Simulation summary

## NiAl in P4/mmm, on the lattice of TiAl
DFT-PBEsol results
bulk modulus: 31 GPa
experiment: unstrained NiAl (Pm-3m): bulk modulus = 158 GPa

## 4H-SnS2 in P6_3mc
PBE+D3(BJ) results
lowest optical phonon at the zone centre (negative if imaginary): 31.00 cm⁻¹
mean electronic relative permittivity: 7.889
experiment: SnS2 (P-3m1): electronic permittivity = 7.6 (in the basal plane)

## RuW7 in P-4m2
PET-OMat-S (machine-learned potential) results
volume: 16 Å³ per atom

## Mo2TaTi in Imm2
DFT-PBEsol results
longest distance from Mo to its first shell of neighbours: 2.772 Å

## B2 MoW
DFT-PBEsol results
remark: without LO-TO splitting
top optical phonon: 188 cm⁻¹

## ScMn2BiO6 in R3, (0001)-plane biaxial strain: -2.4%
LDA+U results
largest spin moment on one atom: 4.350 μB
energy relative to the unstrained cell: 13.47 meV/atom
mean in-plane stress, positive in tension: -7.915 GPa

## Pt2Mo-type Ni2V in Immm, -1% [010] uniaxial strain
DFT-PBEsol results
longest distance from Ni to its first shell of neighbours: 2.523 Å
mean transverse strain: 0.432 %

## wurtzite LiI
DFT-PBEsol results
mean electron mass: 0.33 electron masses

## In2GaAlP4 in Cm
SevenNet-0 (machine-learned potential) results
volume: 24 Å³ per atom

## CrNbCN in P3m1
MACE-MPA-0 (machine-learned potential) results
elastic constant C44: 119.4 GPa
Poisson's ratio (Hill average): 0.302
longitudinal speed of sound in a polycrystal: 7.437 km/s
transverse speed of sound in a polycrystal: 3.963 km/s
elastic Debye temperature: 616.5 K

## NiCoMnSi in F-43m
DFT-PBE results
density: 7.281 g/cm³
mean distance to the nearest neighbour: 2.459 Å
lattice constant a: 5.678 Å
mean distance from the Si site to its 8 nearest neighbours: 2.459 Å

## rock salt VH
DFT-PBE results
volume: 8 Å³ per atom

## TiHfGe2 in P2_1/m
SevenNet-l3i5 (machine-learned potential) results
energy of formation: -0.6 eV per atom

## C16 NiZr2 in I4/mcm
PET-OMat-S (machine-learned potential) results
energy of formation: -0.3 eV per atom
experiment: formation enthalpy = -93.61 kJ/mol, or -0.3234 eV/atom (298 K, direct synthesis calorimetry)

## Sn2SSe in P4/mmm, +1.6% uniaxial strain along [100]
DFT-PBE results
lattice constant c: 5.952 Å
density: 5.449 g/cm³
mean distance to the nearest neighbour: 2.976 Å
shortest distance from Sn to its first shell of neighbours: 2.976 Å
longest distance from Sn to its first shell of neighbours: 2.987 Å
mean transverse strain: -0.545 %

## Sn2GeSiN4 in Pmc2_1
PET-OMAD-S (machine-learned potential) results
remark: without LO-TO splitting
top optical phonon: 894 cm⁻¹

## TiIrO4 in Cmmm
MACE-MPA-0 (machine-learned potential) results
bulk modulus: 207 GPa

## Al4Y4Ge3Si in Amm2
DFT (LDA) results
computed band gap: 0.0 eV

## HgLiAs3O6 in R3
MACE-MPA-0 (machine-learned potential) results
volume: 20 Å³ per atom

## GaP in R-3m
DFT (LDA) results
hole mass (harmonic mean over directions): 0.191 m_e
experiment: GaP (zincblende, F-43m): hole mass = 0.5 m_e (300 K)

## Zr2Ti4NbN7 in R-3m, +0.5% biaxial strain in the (0001) plane
WC results
computed band gap: 0.0 eV

## Ba2N in R-3m
DFT-PBEsol results
volume: 34 Å³ per atom
experiment: volume = 35.03 Å³/atom (293 K, diffraction)

## TiNbO4 in P-4m2
SevenNet-0 (machine-learned potential) results
elastic constant C11: 245.7 GPa
elastic constant C12: 210.1 GPa
elastic constant C13: 65.40 GPa
elastic constant C33: 167.3 GPa
elastic constant C44: -25.54 GPa

## In2AlAs3 in I-4m2, -3.6% biaxial strain in the (110) plane
HSE06@PBE results
computed smallest direct gap: 0.775 eV

## MoTiCSi in R3m
AM05 results
density of states within about 0.2 eV of the Fermi level: 0.776 states/eV per atom
mean Fermi velocity: 3.411 10⁵ m/s

## AlInZn3O6 in R3m, +2% uniaxial deformation along [0001], cell otherwise fixed
DFT-PBEsol results
energy relative to the unstrained cell: 3.808 meV/atom
uniaxial stress, positive in tension: 5.256 GPa

## TiBiAl2O6 in R3
DFT-PBEsol results
density: 6.557 g/cm³
mean distance to the nearest neighbour: 1.947 Å
lattice constant a: 5.182 Å
lattice constant c: 13.29 Å
mean distance from the Al site to its 6 nearest neighbours: 1.932 Å

## RhNb in P4/mmm
MACE-MPA-0 (machine-learned potential) results
elastic constant C44: 79.45 GPa
Poisson's ratio (Hill average): 0.344
longitudinal speed of sound in a polycrystal: 5.538 km/s
transverse speed of sound in a polycrystal: 2.699 km/s
elastic Debye temperature: 358.1 K

## InP
DFT-PBEsol results
remark: doubtful
static permittivity: 15
experiment: static permittivity = 12.6 (zincblende, 298 K)

## MnRu3Pt2Pd2 in Pmmm, on the lattice of MnFe3Pt2Pd2
DFT-PBEsol results
net moment: 0.1 μB per atom

## BiCuSCl2 in Cmcm
rev-vdW-DF2 results
energy of formation: -0.7 eV per atom

## Ge3Pb5O8 in Imm2
SevenNet-0 (machine-learned potential) results
remark: doubtful: it relaxed to a cell whose proportions differ from the given one's by over 8%; without LO-TO splitting
top optical phonon: 529 cm⁻¹